DFT results

Compound & Space group & System & lab value & Functional & Remark & Result \\
\hline
YScAl$_{2}$O$_{6}$ & Imm2, no. 44 & - & - & HSE06 & - & calculated min. direct gap 5.647 eV \\
ordered PbHf$_{0.5}$Zr$_{0.5}$O$_{3}$ & R3m, no. 160 & -0.5% [11-20] uniaxial strain & - & MACE-MPA-0 (machine-learned potential) & - & energy difference ΔE with respect to the unstrained lattice 0.206 meV per atom; uniaxial tensile stress (negative in compression) -0.886 GPa \\
Sn$_{5}$ZnO$_{6}$ & Pmm2, no. 25 & -2% [010] uniaxial strain & - & PBE+D3(BJ) & - & atomic volume 17.3 Å3/atom \\
rocksalt SiC & Fm-3m, no. 225 & - & - & r²SCAN & - & Fermi-level density of states 0.110 states/eV per atom; energy per atom referenced to the R3m structure 824.1 meV per atom \\
AgGa$_{2}$ & I4/mmm, no. 139 & - & - & PBEsol & - & formation energy -0.01 eV per atom \\
CSi$_{5}$ & P3m1, no. 156 & - & - & PBEsol & - & single-crystal elastic constant C33 266.4 GPa; single-crystal elastic constant C44 55.36 GPa; Voigt-Reuss-Hill Poisson ratio ν$_{VRH}$ 0.265; empirically estimated Vickers hardness 8.601 GPa; polycrystalline longitudinal elastic wave velocity v$_{l}$ 8.363 km s⁻¹; polycrystalline transverse sound velocity 4.728 km s⁻¹ \\
ordered In$_{0.8}$Al$_{0.2}$P$_{0.2}$As$_{0.8}$ & Cm, no. 8 & - & - & r²SCAN & - & lattice parameter a 14.02 Å; lattice parameter b 4.217 Å; lattice parameter c 10.36 Å; mass density 5.091 g/cm3; mean nearest-neighbor separation 2.547 Å; conventional-cell β 119.5 ° \\
LiBO2 & P21/c & - & optical gap 7.56 eV (vacuum-UV transmission cutoff) & r²SCAN & - & calculated energy band gap 6.36 eV \\
Ca2TiSnO6 & I4/m & - & - & PBE & - & atomic volume 12.4 Å3/atom \\
ordered NbSe$_{0.5}$Te$_{1.5}$ & - & 2D sheet, uniaxial ε = +1.6% along the shortest lattice translation & - & WC & - & calculated energy band gap 0.00 eV \\
SrMgO$_{2}$ & R-3m, no. 166 & - & - & r²SCAN & - & calculated min. direct gap 4.665 eV \\
RbYOSe & Pmm2, no. 25 & - & - & MACE-MPA-0 (machine-learned potential) & doubtful: it relaxed to a cell whose proportions differ from the given one's by over 8% & minimum optical phonon frequency ω$_{min}$ at the Γ point (imaginary modes negative) 27.26 1/cm \\